Simulation summary

Formula; Space group; System; Functional; Remark; Result; expt.
NbAs; I41md; on the lattice of NbP; PBEsol; -; "elastic stiffness c44 100.5 GPa; Poisson's ratio (Hill) 0.316; longitudinal sound speed in the polycrystalline material 6.828 km s⁻¹; speed of sound (shear waves, polycrystal) 3.544 km s⁻¹; Debye temperature from elastic wave velocities 473.1 K"; unstrained NbAs (Weyl semimetal phase, I41md): Debye temperature 450 K (single crystal, calorimetric, thermal relaxation calorimetry)
ordered Ti₂Ga₀.₅Al₀.₅N; #187; -; PET-OMat-S (machine-learned potential); -; E_form -1.22 eV/atom; -
ZnHfN₂; #156; -; PET-OMAD-S+D3(BJ) (machine-learned potential); -; cell volume per atom 11.6 A^3/atom; -
Ca₂LaCuSe₄; #65; -; mTASK; -; calculated electronic band gap 1.94 eV; -
GeBi₂S₂Te₂; #44; P = 6 GPa; r2SCAN; -; cell volume per atom 26.8 A^3/atom; -
ordered In₀.₅Ga₀.₅S₀.₅Se₀.₅; #31; -; GW (G₀W₀@PBEsol); -; calculated electronic band gap 2.23 eV; -
C₈H₁₂N₄; #2; +2.4% uniaxial deformation along [001]; vdW-DF-cx; doubtful; average electron effective mass 5.28 m₀; -
Ta₄Nb₅; #164; -; HSE06; -; E_form 0.00 eV/atom; -